Computed values

We ran HSE06 with spin-orbit coupling on Au1 Cs1 O2 (Cmcm) and found that its calculated band gap is 3.4 eV.
We ran r2SCAN on ScPdCuGa (F-43m) and found that its calculated band gap is 0.0 eV.
We ran r2SCANh on Cs2Ti(TeO3)3 (P63/m) and found that its calculated band gap is 3.8 eV.
We ran r2SCAN on Al1 F6 K1 Mg1 (Imma) and found that its calculated band gap is 7.4 eV.
We ran r2SCAN on F6 Li1 Sc1 Sr1 (P312) and found that its calculated band gap is 8.0 eV.
When Cs1 F5 Mg2 (Imma) is calculated with r2SCAN, the calculated band gap is 5.6 eV.
We ran GW (G0W0 from r2SCAN) on 4H-SnS2 and found that its calculated band gap is 2.4 eV. As measured, it has a band gap of 2.22 eV (4-layer polytype, optical absorption).
We ran r2SCAN on Na8Sr3MgNi4F24 (P1) and found that its calculated band gap is 3.1 eV.
When I10 Nb9 O18 (P-1) is calculated with HSE06, the calculated band gap is 1.7 eV.
We ran HSE06 on perovskite KNiF3 (Pm-3m) and found that its calculated band gap is 6.2 eV. In experiments on it, the band gap is 6.2 eV (cubic perovskite, approximate value).
We ran DD-r2SCANH with spin-orbit coupling on Cs2 O3 Pb1 (Cmcm) and found that its calculated band gap is 4.0 eV.
We ran r2SCAN+D4 on B1 I3 (P6_3/m) and found that its calculated band gap is 3.0 eV.
We ran HSE06 on Cr1 K1 Se2 (R3m) and found that its calculated band gap is 1.6 eV.
We ran HSE06 on AuIn3Sb2Te2 (P-4m2) and found that its calculated band gap is 0.0 eV.
We ran r2SCAN+U+rVV10 on Ba3 O7 V2 (I4/mmm) and found that its calculated band gap is 0.7 eV.
We ran HSE06 on Br6 Nb1 Te2 (P-1) and found that its calculated band gap is 1.1 eV.
We ran GW (G0W0 from r2SCAN) on As3 Rb2 (Fmmm) and found that its calculated band gap is 1.5 eV.
We ran HSE06 on La1 N3 W1 (C2/c) and found that its calculated band gap is 3.4 eV. In the lab, La1 N3 W1 (R3c) shows a band gap of 1.2 eV (powder).
When Ga1 Sb1 is calculated with HSEsol, the calculated band gap is 0.9 eV. Experimentally, Ga1 Sb1 (F-43m) has a band gap of 0.7 eV (cubic, 300 K).
We ran HSE06 on I1 Rb1 (F-43m) and found that its calculated band gap is 4.8 eV. Experimentally, I1 Rb1 (rocksalt, Fm-3m) has a band gap of 6.1 eV.
When Hg1 Se4 Sn1 Tl2 (I-42m) is calculated with DD-r2SCANH with spin-orbit coupling, the calculated band gap is 1.2 eV. As measured, it has a band gap of 1.26 eV.
When Y2SnSe5 (C2/c) is calculated with r2SCAN+rVV10, the calculated band gap is 0.0 eV.
We ran HSE06 on Ge1 I3 Tl1 (R3m) and found that its calculated band gap is 1.4 eV.
We ran r2SCAN on F6 K1 Ta1 (R-3) (spin-unpolarized) and found that its calculated band gap is 7.3 eV.